First-principles data

Task: estimate the PBEsol result for rhombohedral InGaS3 (No. 155).
Answer: bulk modulus B0 87 GPa

Q: What does MACE-MPA-0+D3(BJ) (machine-learned potential) give for Hf2ZrTiS8 (C2/m)?
A: The ΔEf is -1.60 eV per atom.

Task: estimate the PET-MAD-S 1.6 (machine-learned potential) result for the (111) surface of L12 Pd3Sn (Pm-3m) (4.7 Å film).
Answer: γ_surf 1.26 J/m2

Task: estimate the r2SCAN result for S at the P position (S_{P}) in zinc-blende BP (No. 216) (1 in 16).
Answer: cell parameter a 4.530 Å, ⟨dNN⟩ (dopant site, 4-fold coordination) 1.992 Å and relative change in volume per atom -0.161 %

Task: estimate the LDA result for a (10-11) slab of akimotoite (MgSiO3) (15.6 Å film).
Answer: ionization energy 5.85 eV

Task: estimate the revTPSS result for tetragonal Pt8In2As (No. 123).
Answer: near-Fermi-level density of states (DOS, window half-width ≈ 0.4 eV) 0.467 states/eV per atom

Task: estimate the PBE result for I substituting for Se (next to 2 As and 4 Sb) in AsSbSeTe2 (C2) (1 in 6).
Answer: near-Fermi-level density of states (DOS, window half-width ≈ 0.4 eV) 0.486 states/eV per atom

Q: What does LDA give for InSb?
A: The cell volume per atom is 33.5 Å³/atom.
In the lab, InSb (F-43m) shows a volume of 34.12 Å³/atom (diffraction).

Task: estimate the PBE result for the (11-20) surface of Be2YNbSi2 (P-3m1) (5.6 Å film).
Answer: mean nearest-neighbour (NN) spacing 2.405 Å, film thickness (nucleus to nucleus) 4.065 Å and min. internuclear distance 2.242 Å

Q: What does PBE give for a Cu3Au-type PtCu3(111) slab (6.5 Å film)?
A: The mean nearest-neighbour (NN) spacing is 2.600 Å, the film thickness (nucleus to nucleus) is 4.272 Å and the min. internuclear distance is 2.592 Å.

Task: estimate the PBE result for Ga5AlSb3P3 (Cm).
Answer: ΔH_mix relative to Ga5AlSb6 (Cm) and Ga5AlP6 (Cm) 50.84 meV per atom

Task: estimate the vdW-DF-C09 result for orthorhombic YIn2N3 (No. 71).
Answer: ΔEf -0.80 eV per atom

Q: What does BLYP give for the (0001) surface of β-Si3N4 (P63/m) (5.8 Å film)?
A: The ionization energy is 5.82 eV.

Q: What does LDA give for monoclinic Si5C3Sn2 (No. 8)?
A: The calculated bandgap energy is 0.00 eV.

Q: What does PET-OMat-S (machine-learned potential) give for hexagonal VNbC2 (No. 187)?
A: The elastic stiffness constant C44 is 72.77 GPa.

Task: estimate the HSE06@PBE result for rhombohedral GeSe (No. 160).
Answer: calculated Eg (direct) 0.379 eV
Experiment gives GeSe (orthorhombic layered, Pnma) a smallest direct gap of 1.21 eV (300 K, photoreflectance).